First-principles data

Task: estimate the r²SCAN result for tetragonal ordered Ga0.5Al0.5P (P-4m2).
Answer: atomic volume 20.4 Å³ per atom

Task: estimate the LDA result for wurtzite CdTe (P63mc) (at 1.5 GPa).
Answer: atomic volume 31.6 Å³ per atom
As measured, CdTe (F-43m) at ambient pressure has a volume of 34.01 Å³/atom (diffraction).

Task: estimate the r²SCAN result for tetragonal GaCu2 (I4/mmm).
Answer: atomic volume 12.5 Å³ per atom

Q: What does GGA-PBEsol give for B11 ZrAg (P4/nmm)?
A: The atomic volume is 19.4 Å³ per atom.
Experiment gives it a volume of 19.85 Å³/atom (diffraction).

Task: estimate the GGA-PBEsol result for cubic Sc3ZnC (Pm-3m).
Answer: atomic volume 17.8 Å³ per atom

Q: What does MS2 give for β-lithium antimonide?
A: The atomic volume is 17.2 Å³ per atom.
In the lab, it shows a volume of 17.64 Å³/atom (diffraction).

Task: estimate the LDA result for wurtzite AlN (P63mc).
Answer: atomic volume 10.3 Å³ per atom
Experimentally, it has a volume of 10.43 Å³/atom (diffraction).

Q: What does GGA-PBEsol give for PbSb2O6-type strontium metaantimonate (P-31m)?
A: The atomic volume is 14.6 Å³ per atom.
Experimentally, SrSb2O6 (P-31m) has a volume of 14.35 Å³/atom (294 K, diffraction).

Task: estimate the AM05 result for B2 W0.5Mo0.5 (Pm-3m).
Answer: atomic volume 15.5 Å³ per atom

Q: What does EAM (force field) give for δ-Al3Ni2 (P-3m1)?
A: The atomic volume is 13.4 Å³ per atom.

Q: What does revPBE+D3(BJ) give for cubic magnesium oxide (MgO) (Fm-3m)?
A: The atomic volume is 9.4 Å³ per atom.
Experimentally, it has a volume of 9.34 Å³/atom (300 K, diffraction).

Task: estimate the revPBE result for cubic osmium monosilicide (OsSi) (Pm-3m).
Answer: atomic volume 13.0 Å³ per atom
As measured, OsSi (P213) has a volume of 13.22 Å³/atom (diffraction).